Computed values

DFT-LDA predicts that rhombohedral strontium cyanamide (R-3m) has an average volume per atom of 10 Å³ per atom.
PBEsol+U gives monoclinic ordered Ba0.5Sr0.5TiO3 (Pm) (at a pressure of 6 GPa) (remark: doubtful) an average volume per atom of 12 Å³ per atom.
GGA-PBEsol gives hexagonal Ag1 Al3 (P-6m2) a lowest ω_opt(Γ) (< 0 if imaginary) of 85.32 cm-1.
DFT-LDA predicts that orthorhombic Mn3 Ni4 Pd1 (Cmmm) (remark: doubtful: it includes the strain energy of another functional's geometry) has an E_form of 0.1 eV/atom.
PBE+U predicts that tetragonal Co1 F6 Mg1 Rb2 (P4/mmm) has an a of 4.118 Å and a c-axis lattice parameter of 8.419 Å.
DFT-LDA predicts that B1 zirconium nitride has an average volume per atom of 11 Å³ per atom. Experimentally, it has a volume of 11.99 Å³/atom (diffraction).
GGA-PBE predicts that TiSi (Cmmm) (+0.75% biaxial strain in the (001) plane) (remark: without LO-TO splitting) has a top zone-centre optical mode of 351 cm-1.
EAM (force field) gives FeCoPd (P3m1) (-1% uniaxial strain along [0001]) an average volume per atom of 13 Å³ per atom.
r²SCAN gives orthorhombic ordered Si0.5Ge0.5 (Imm2) (+1% equibiaxial strain in (010), other strain components zero) an orientationally averaged effective hole mass (harmonic average) of 0.152 m_0.
DFT-LDA gives Zr2NS (R-3m) an average volume per atom of 14 Å³ per atom.
DFT-LDA predicts that trigonal B2 Cu1 Li1 Si2 (P-3m1) (at a pressure of 3 GPa) has a density of electronic states g(E) within roughly 0.2 eV on either side of the Fermi level of 0.149 states/eV per atom.
GGA-PBE gives tetragonal LaOCl (P4/nmm) (+3% biaxial strain in the (100) plane) a c-axis lattice parameter of 7.195 Å, a mass per unit volume of 5.103 g/cm3, an avg. NN distance rNN of 2.660 Å, a minimum first-shell coordination distance d_min of O of 2.363 Å, a largest O–ligand distance in the first coordination shell of 2.451 Å and a strain perpendicular to the (100) plane of -1.974 %. As measured, unstrained LaOCl (P4/nmm) has a density of 5.41 g/cm³. As measured, unstrained LaOCl (PbFCl type, P4/nmm) has a = 4.113, c = 6.871 Å (X-ray diffraction).
PET-OMat-S (machine-learned potential) gives Cd3GaC (Pm-3m) a longitudinal wave speed cL in a polycrystal of 3.152 km s⁻¹, a transverse sound velocity vt of the polycrystalline aggregate of 1.245 km s⁻¹ and a Debye temperature from elastic constants of 153.7 K.
PET-MAD-S 1.6 (machine-learned potential) gives trigonal Cd4 Hg2 Se3 Te3 (P3m1) a Hill shear modulus of 12.50 GPa, a Young's modulus (Voigt–Reuss–Hill average) of 34.10 GPa, a C11 of 59.14 GPa, a C12 of 35.44 GPa, a C13 of 28.85 GPa and a C33 of 72.23 GPa.
PET-OMAD-S+D3(BJ) (machine-learned potential) gives orthorhombic silicon disulfide an average volume per atom of 22 Å³ per atom. Measurements on it find a volume of 24.96 Å³/atom (diffraction).
PBE+D3 gives tetragonal ordered Sn0.5Si0.5O2 (P-42_1m) (+1.5% (001) biaxial strain) a calculated bandgap of 1.4 eV.
GGA-PBEsol predicts that tetragonal Cu1 La1 O4 Sc1 (I4mm) has an E_form of -2.5 eV/atom.
GGA-PBE predicts that hexagonal Co1 Cu1 (P-6m2) (uniaxially strained by -1.6% along [11-20]) has a density of electronic states g(E) within roughly 0.2 eV on either side of the Fermi level of 0.976 states/eV per atom, a ⟨vF⟩ of 3.197 10⁵ m/s, a spin polarization near the Fermi level of -64.86 % and a highest spin magnetic moment among all atomic sites of 1.590 μB.
PBE+D3(BJ) gives orthorhombic Mo2 Nb1 Re1 S8 (Imm2) (+0.75% (010) biaxial strain) a strain energy of 1.505 meV/atom and an average in-plane normal stress (+ tensile, − compressive) of 2.032 GPa.
PET-MAD-S 1.6 (machine-learned potential) predicts that orthorhombic Al6 Ni3 Pt1 Rh2 (Pmm2) (+3% (100) biaxial strain) has an average volume per atom of 13 Å³ per atom.
LDA (VWN) gives ZrTiMo2Si4 (Pmm2) (-2% uniaxial strain along [001]) a density of electronic states g(E) within roughly 0.2 eV on either side of the Fermi level of 0.586 states/eV per atom.
PBE+D3(BJ) gives SnPtS4 (P3m1) (+1.6% biaxial strain in the (0001) plane, other dimensions held) a lowest ω_opt(Γ) (< 0 if imaginary) of 26.97 cm-1.
SevenNet-l3i5 (machine-learned potential) predicts that ScBiTi2O6 (R3) has a bulk modulus B0 of 143 GPa.
GGA-PBEsol gives rhombohedral ordered Na0.5Li0.5AsF6 (R-3m) (remark: doubtful) an orientationally averaged effective hole mass (harmonic average) of 4.819 m_0.
GGA-PBE gives tetragonal ordered Sn0.1Si0.4Ge0.5 (I-4m2) (-1.5% (001) biaxial strain) a strain perpendicular to the (001) plane of 1.077 %.
PET-OMat-S (machine-learned potential) gives trigonal ordered In0.75Ga0.125Al0.125N (P3m1) (uniaxially strained by -3% along [0001]) an average volume per atom of 14 Å³ per atom.
HSE06@PBE gives SnPO3 (P21/c) a calculated minimum direct band gap of 4.964 eV.
GW (G0W0 from PBEsol) predicts that monoclinic ordered W0.5Mo0.5S0.5Se1.5 (Cm) ([010]–[100] shear strain: +5.4%) (remark: doubtful: the k-points may have missed a band edge, or a crossing of bands) has a calculated minimum direct band gap of 1.619 eV.
GGA-PBEsol gives YGa5N6 (P-3m1) a conduction-band effective mass of 0.25 m_0.
rigid-ion Morse (force field) predicts that tetragonal ordered Ge0.5Si0.5O2 (I4_1md) has an average volume per atom of 9 Å³ per atom.
GGA-PBEsol predicts that triclinic Hf1 In8 O16 Si1 (P-1) (at a pressure of 6 GPa) has an a of 6.377 Å, a b lattice parameter of 6.339 Å, a c-axis lattice parameter of 8.537 Å, a mass per unit volume of 6.995 g/cm3, an avg. NN distance rNN of 1.984 Å and an average distance from the Hf site to its 2 nearest neighbors of 2.006 Å.
GGA-PBEsol predicts that hexagonal Ga2 La1 Rh3 (P6/mmm) (+1% (0001) biaxial strain) (remark: doubtful) has a strain energy of 2.023 meV/atom.